Simulation summary

formula, space group, theory, volume [Å³/atom], experiment
orthorhombic CsCuZrS3, Cmcm, BEEF-vdW, 24.8, -
tetragonal CdMoTeO6 (cadmium telluromolybdate), P-421m, AM05, 14.3, volume = 14.05 Å³/atom (diffraction)